crystal; symmetry; case; theory; result; observed
rock-salt lanthanum monophosphide; Fm-3m, cubic; at 2 GPa; rSCAN; atomic volume 27.2 Å3/atom; LaP (Fm-3m) at ambient pressure: volume 27.18 Å³/atom (diffraction)
rock-salt strontia; -; -; r2SCAN; atomic volume 17.3 Å3/atom; volume 17.19 Å³/atom (298 K, diffraction)
TaVMoC2; R3m; -; PET-OMat-S (machine-learned potential); enthalpy of formation -0.43 eV atom⁻¹; -
InI (indium monoiodide); Cmcm, orthorhombic; at 1 GPa; PBE0; calculated band gap 1.70 eV; -
zinc-blende ZnO; -; +1% uniaxial strain along [001]; PBE0@PBE; calculated band gap 3.16 eV; unstrained ZnO (zinc blende, F-43m): band gap 3.27 eV
NaRhO2; R-3m; -; PW91; "mean density of states in a window of roughly ±0.2 eV centred on EF 0.197 states/eV per atom; Fermi velocity averaged over the Fermi surface 1.521 10⁵ m/s"; -
Cu3Al2InO6; C2/m, monoclinic; -; PET-OMAD-S (machine-learned potential); "VRH shear modulus G 62.57 GPa; Young's modulus (Voigt–Reuss–Hill average) 166.2 GPa; largest normal-mode wavenumber at the simulation cell's Brillouin-zone center 720.6 1/cm; mixing energy relative to CuAlO2 and CuInO2 in the R-3m structure 34.99 meV per atom; νH 0.328; longitudinal sound velocity vl (polycrystalline) 6.549 km/s"; -
TiSi3C4; P-4m2, tetragonal; -; PBEsol; "lattice constant a 3.126 Å; lattice parameter c 8.976 Å; crystal density 3.411 g/cm^3; ⟨dNN⟩ 1.906 Å; minimum first-shell distance around Si 1.886 Å; distance from Si to its farthest first-shell neighbor 1.907 Å"; -